We ran PET-MAD-S 1.6 (machine-learned potential) on monoclinic Li<sub>3</sub>PSe<sub>3</sub>S (space group Cm) (remark: without LO-TO splitting) and found that its highest Γ-point phonon frequency is 507 cm^-1.
We ran HSE on monoclinic TaNb<sub>5</sub> (space group C2/m) (remark: without LO-TO splitting) and found that its highest Γ-point phonon frequency is 189 cm^-1.
We ran HSE on orthorhombic Hf<sub>2</sub>Sn (space group Cmmm) (remark: without LO-TO splitting) and found that its highest Γ-point phonon frequency is 176 cm^-1.
We ran PET-MAD-S 1.6 (machine-learned potential) on orthorhombic Ta<sub>3</sub>ZrC<sub>4</sub> (space group Pmmm) (remark: without LO-TO splitting) and found that its highest Γ-point phonon frequency is 639 cm^-1.
When rhombohedral InCuSe<sub>2</sub> (space group R-3m) is calculated with GGA-PBEsol (remark: without LO-TO splitting), the highest Γ-point phonon frequency is 321 cm^-1. In the lab, InCuSe2 (I-42d) shows a highest zone-centre phonon of 212 cm⁻¹ (unpolarised far-infrared reflectivity).
We ran GGA-PBEsol on rhombohedral HgSnF<sub>6</sub> (space group R-3) (at the lattice parameters of HgPbF<sub>6</sub>) (remark: without LO-TO splitting) and found that its highest Γ-point phonon frequency is 565 cm^-1.
When Mg2C (space group Fm-3m) (+0.75% biaxial strain in the (110) plane) is calculated with LDA (remark: without LO-TO splitting), the highest Γ-point phonon frequency is 422 cm^-1.
We ran MACE-MPA-0 (machine-learned potential) on orthorhombic Zr<sub>2</sub>NiSi<sub>2</sub> (space group Immm) (remark: without LO-TO splitting) and found that its highest Γ-point phonon frequency is 329 cm^-1.
When MoP (space group P-6m2) (+0.8% uniaxial strain along [1-100]) is calculated with GGA-PBEsol (remark: without LO-TO splitting), the highest Γ-point phonon frequency is 411 cm^-1. When unstrained MoP (P-6m2) is measured, the highest zone-centre phonon is 409 cm⁻¹ (single crystal, Raman at room temperature).
We ran GGA-PBEsol on cubic MgCuPtAl (space group F-43m) (remark: without LO-TO splitting) and found that its highest Γ-point phonon frequency is 317 cm^-1.
When tetragonal MgInAlTe<sub>4</sub> (space group I-4) (uniaxial [100] strain of +1%) is calculated with r²SCAN (remark: without LO-TO splitting), the highest Γ-point phonon frequency is 317 cm^-1.
When CeCuGe (space group P63/mmc) is calculated with GGA-PBEsol (remark: without LO-TO splitting), the highest Γ-point phonon frequency is 236 cm^-1.